Calculated properties

According to PBEsol, chalcopyrite CuAlS2 (space group I-42d) has a calculated largest gap near EF of 1.710 eV and a calculated highest occupied to lowest unoccupied eigenvalue gap of 1.710 eV. As measured, it has a band gap of 3.45 eV.
According to B1WC, an arsenic-on-nitrogen substitution (As(N)) (next to 4 Ga) in Ga4AlN5 (space group Imm2) (1 of 25 replaced) has a calculated largest gap near EF of 2.648 eV and a calculated highest occupied to lowest unoccupied eigenvalue gap of 2.648 eV. In the lab, Al0.2Ga0.8N (alloy, P63mc) shows a band gap of 3.81 eV (film, photoluminescence peak).
At the PBEsol level, AlGa2B3N6 (space group P31m) shows a static dielectric constant of 10.4.
According to HSE06+D3(BJ), Cl substituting for I in NbSe2IBr (space group P-1) (1 in 6) has a calculated largest gap near EF of 1.728 eV and a calculated highest occupied to lowest unoccupied eigenvalue gap of 1.728 eV.
At the PBEsol level, ScAgTe2 (space group P-421m) shows a volume of 25.4 A^3/atom.
At the HSE06+D3 level, a sheet of La2SeF2Cl2 (space group R-3m) (1 layer) shows an energy of cleavage of 0.17 J/m^2.
At the SevenNet-0+D3(BJ) (machine-learned potential) level, a neutral F vacancy (site 1 of 6) in a sheet of ZnBi2F12 (30-atom cell, from the pure elements) shows an energy of formation of 1.41 eV.
According to PBEsol, BeCd3TeSe3 (space group R3m) has an effective mass of electrons of 0.10 m0.
According to HSE06, a neutral vacant copper site (Va(Cu)) (site 3 of 5) in Pt2NiAgCu8 (space group P2/m) (24-atom supercell) has a N(E) within ~0.4 eV of EF of 0.285 states/eV per atom.
According to r2SCAN, IrAl5 (space group I4/mcm) has a N(E) within ~0.4 eV of EF of 0.270 states/eV per atom.
According to r2SCAN+SOC, ErMn2Si2 (space group I4/mmm) has a N(E) within ~0.2 eV of EF of 0.592 states/eV per atom, a largest local magnetic moment (spin contribution) of 2.749 μ_B and a highest atom-resolved orbital moment mL in absolute value of 1.036 μ_B. As measured, ErMn2Si2 (I4/mmm) has an ordered moment of 8.9 μB (for Er).
At the GAM level, HfCoSi2(100) surface (space group Cmcm) (9.3 Å thick film) (remark: doubtful: it includes the strain energy of another functional's geometry) shows a specific surface energy of 2.33 J/m^2.